Simulation summary

When triclinic Sc<sub>3</sub>LuLa<sub>4</sub>O<sub>12</sub> in P-1 (+3% shear, axes [010] and [100]) is calculated with PBE0, the computed smallest direct gap is 6.619 eV.
When unstrained ZnSe (zincblende, F-43m) is measured, the band gap is 2.7 eV (298 K). When tetragonal zinc selenide in P4/nmm ((001) in-plane biaxial strain of -3%) is calculated with HSE06+D3(BJ), the computed band gap is 2.63 eV.
We ran PET-OMat-S (machine-learned potential) on cubic silver chloride in F-43m and found that its energy relative to the Cmcm structure is -57.83 meV/atom.
We ran r2SCAN meta-GGA on Ba3Ti4Cr2O15 in C2 and found that its largest spin moment on one atom is 1.990 μB.
We ran DFT (PBEsol) on monoclinic Zn<sub>2</sub>CdSeTe<sub>2</sub> in Cm (lattice fixed to that of CdZn<sub>2</sub>STe<sub>2</sub>) and found that its lowest optical phonon at the zone centre (negative if imaginary) is 37.22 cm⁻¹.
When a sheet of molybdenum diselenide is calculated with revPBE (remark: without LO-TO splitting), the top optical phonon is 340 cm-1.
When orthorhombic Al<sub>2</sub>GaInP<sub>3</sub>As in Amm2 (ordered Amm2 structure with 100% unlike-atom pairs) is calculated with DFT-LDA (remark: doubtful: it includes the strain energy of another functional's geometry), the energy relative to the Pmm2 order is -1.547 meV/atom.
Experiment gives unstrained AlNaTe2 (I4/mcm) a = 8.31 Å. We ran DFT (PBEsol) on tetragonal AlNaTe<sub>2</sub> in I4/mcm ((001) in-plane biaxial strain of -1%) and found that its lattice constant a is 8.039 Å, its lattice constant c is 6.798 Å, its density is 4.614 g/cm³, its mean distance to the nearest neighbour is 2.834 Å, its shortest distance from Te to its first shell of neighbours is 2.646 Å and its longest distance from Te to its first shell of neighbours is 2.646 Å.
In the lab, unstrained BiFeO3 (rhombohedral R3c) shows a density of 8.33 g/cm³ (powder, X-ray density, XRD Rietveld). In the lab, unstrained BiFeO3 (R3c) shows a = 5.579, c = 13.869 Å (298 K, diffraction). We ran DFT (PBEsol) on R-phase bismuth ferrite ((0001) in-plane biaxial strain of -1.2%) and found that its lattice constant a is 5.479 Å, its lattice constant c is 13.78 Å, its density is 8.699 g/cm³, its mean distance to the nearest neighbour is 2.004 Å, its shortest distance from O to its first shell of neighbours is 1.927 Å and its longest distance from O to its first shell of neighbours is 2.416 Å.
We ran SevenNet-0 (machine-learned potential) on tetragonal SnTaBa<sub>2</sub>O<sub>6</sub> in P4/mmm ((001) in-plane biaxial strain of +4.5%) and found that its volume is 15.7 Å³/atom.
We ran DFT (PBEsol) on hcp copper (+2.4% biaxial (11-20) strain at constant perpendicular cell length) (remark: without LO-TO splitting) and found that its top optical phonon is 226 cm-1.
When rhombohedral SnBi<sub>2</sub>CaO<sub>6</sub> in R-3 ((0001) in-plane biaxial strain of +0.75%) is calculated with PBE+D3(BJ), the computed band gap is 2.45 eV.
When hexagonal NbHfN<sub>2</sub> in P-6m2 is calculated with SevenNet-l3i5 (machine-learned potential), the volume is 11.4 Å³/atom.
We ran r2SCAN+D3(BJ) on trigonal ordered GaTe<sub>0.5</sub>Se<sub>0.5</sub> in P3m1 ((0001) in-plane biaxial strain of -0.8%) and found that its lattice constant a is 3.889 Å, its lattice constant c is 33.07 Å, its density is 5.308 g/cm³, its mean distance to the nearest neighbour is 2.490 Å, its shortest distance from Ga to its first shell of neighbours is 2.414 Å and its longest distance from Ga to its first shell of neighbours is 2.615 Å.
We ran r2SCAN meta-GGA on α-zirconium nitride iodide and found that its hole mass (harmonic mean over directions) is 0.412 m_e.
When cubic Si<sub>5</sub>C<sub>3</sub> in P-43m ((001) in-plane biaxial strain of +3%) is calculated with DFT (PBEsol), the energy relative to the unstrained cell is 20.29 meV/atom and the mean in-plane stress, positive in tension is 8.441 GPa.
We ran DFT (PBEsol) on cubic NbTaK<sub>2</sub>O<sub>6</sub> in Fm-3m and found that its density is 5.864 g/cm³, its mean distance to the nearest neighbour is 2.158 Å, its lattice constant a is 7.976 Å and its mean distance from the K site to its 3 nearest neighbours is 2.820 Å.
When tetragonal MoWC in I-4m2 is calculated with SevenNet-l3i5 (machine-learned potential) (remark: without LO-TO splitting), the top optical phonon is 665 cm-1.
We ran DFT (PBE) on monoclinic Zn<sub>4</sub>CdMgO<sub>6</sub> in P2/m ((001) in-plane biaxial strain of -1.6%) (remark: doubtful) and found that its hole mass (harmonic mean over directions) is 0.729 m_e.
When tetragonal AgTh<sub>2</sub> in I4/mcm is calculated with r2SCAN meta-GGA, the lowest optical phonon at the zone centre (negative if imaginary) is 52.05 cm⁻¹.
When monoclinic CuVBr<sub>2</sub>F in P2/m is calculated with HSE03, the net moment is 0.00 μB/atom.
When trigonal NiMoP<sub>2</sub> in P-3m1 (lattice fixed to that of CrNiP<sub>2</sub>) is calculated with DFT (PBEsol) (remark: doubtful), the mean Fermi velocity is 5.154 10⁵ m/s.
We ran DFT (PBEsol) on a sheet of arsenic triiodide (biaxial in-plane strain ε = +2%) and found that its mean distance to the nearest neighbour is 2.855 Å, its height between the outermost atoms is 3.289 Å, its shortest distance from As to its first shell of neighbours is 2.855 Å and its longest distance from As to its first shell of neighbours is 2.855 Å.
We ran RPBE+D4 on trigonal ZnMg<sub>2</sub>O<sub>3</sub> in P-3m1 (-3.6% [0001] uniaxial strain) and found that its lowest optical phonon at the zone centre (negative if imaginary) is 149.3 cm⁻¹, its mean electronic relative permittivity is 3.722, its long-wavelength refractive index (mean over directions) is 1.929 and its birefringence (extraordinary less ordinary index) is -0.039.
We ran DFT (PBE) on FeSi-type ruthenium monosilicide (+3% [111] uniaxial strain) and found that its lowest optical phonon at the zone centre (negative if imaginary) is 156.2 cm⁻¹.
In the lab, SiO2 (amorphous) shows an electron mass of 0.5 m_e (film, tunnelling effective mass, thermally grown thin oxide, Fowler-Nordheim tunnelling). We ran PBE+D3(BJ)-ATM on α-cristobalite silica (1.5 GPa) and found that its mean electron mass is 0.50 m_e.
In experiments on Ru (P63/mmc), a = 2.705, c = 4.281 Å (hcp (A3), 293 K) and the density is 12.36 g/cm³ (hcp, 293 K, X-ray diffraction). We ran DFT (PBEsol) on hexagonal close-packed ruthenium and found that its lattice constant a is 2.692 Å, its lattice constant c is 4.243 Å, its density is 12.61 g/cm³ and its mean distance to the nearest neighbour is 2.630 Å.
When trigonal neodymium oxytelluride in P-3m1 is calculated with DFT (PBEsol), the energy of formation is -2.83 eV/atom.
When Be2YN2Cl in P-6m2 (-1.6% biaxial strain in the (0001) plane) is calculated with DFT-LDA, the mean electron mass is 0.97 m_e.
We ran r2SCAN meta-GGA on tetragonal Cr<sub>2</sub>WVN<sub>2</sub> in P4mm (lattice fixed to that of NbWCr<sub>2</sub>N<sub>2</sub>) (remark: doubtful) and found that its density of states within about 0.2 eV of the Fermi level is 0.479 states/eV per atom.
As measured, BN (hexagonal, AA' stacking, P63/mmc) has a highest zone-centre phonon of 1367 cm⁻¹ (infrared spectroscopy). When w-boron nitride in P6<sub>3</sub>mc is calculated with r2SCAN meta-GGA (remark: without LO-TO splitting), the top optical phonon is 1145 cm-1.
In experiments on RbI (Fm-3m), the volume is 49.47 Å³/atom (diffraction). We ran r2SCAN meta-GGA on CsCl-type RbI in Pm-3m and found that its volume is 43.4 Å³/atom.